crystal & space group & experiment & functional & result \\
\hline
corundum-type Mg$_{4}$Ta$_{2}$O$_{9}$ & - & - & DFT-r2SCAN & computed direct gap E$_{g}$^dir 4.83 eV \\
Zn$_{2}$Te$_{3}$O$_{8}$ & C2/c & static permittivity = 16.2 (polycrystal, microwave measurement) & r2SCAN+D3 & total (electronic + ionic) dielectric constant 16.8 \\
Ca$_{10}$Ge$_{16}$B$_{6}$O$_{51}$ & Pba2 & - & DFT-PBEsol & lattice parameter a 15.095 Å; lattice parameter b 26.340 Å; c lattice constant 4.728 Å \\
rutile iron(II) fluoride & - & ordered moment = 4 μB (for Fe, 23 K) & revPBE & spin contribution to the Fe magnetic moment 3.35 μ_B \\
Pb2V2O5(SeO3)2 & P-1 & - & DFT-r2SCAN & formation enthalpy -1.70 eV/atom \\
chalcopyrite silver aluminum selenide & - & volume = 23.83 Å³/atom (diffraction) & MS2 & mean atomic volume 24.3 Å3/atom \\
dolomite (calcium magnesium carbonate) & - & - & HSEsol & ε$_{∞}$ 2.62 \\
siderite (iron carbonate) & R$\bar{3}$c & - & r2SCAN0 & computed direct gap E$_{g}$^dir 5.02 eV \\
CeOs$_{4}$P$_{12}$ & Im$\bar{3}$ & - & vdW-DF3-opt2 & mean atomic volume 15.6 Å3/atom \\
gadolinium gallium garnet (Gd$_{3}$Ga$_{5}$O$_{12}$) & - & bulk modulus = 169 GPa (X-ray diffraction in a diamond-anvil cell to 10.2 GPa) & B3LYP & incompressibility 161 GPa \\
TlHgCl$_{3}$ & Pnma & a = 9.16, b = 4.355, c = 14.04 Å (powder X-ray diffraction, on the paper's own axes) & DFT (LDA) & lattice parameter a 8.645 Å; lattice parameter b 4.104 Å; c lattice constant 13.893 Å \\
YNiGe$_{3}$ & Cmmm & - & revPBE+D3 & mean atomic volume 17.4 Å3/atom \\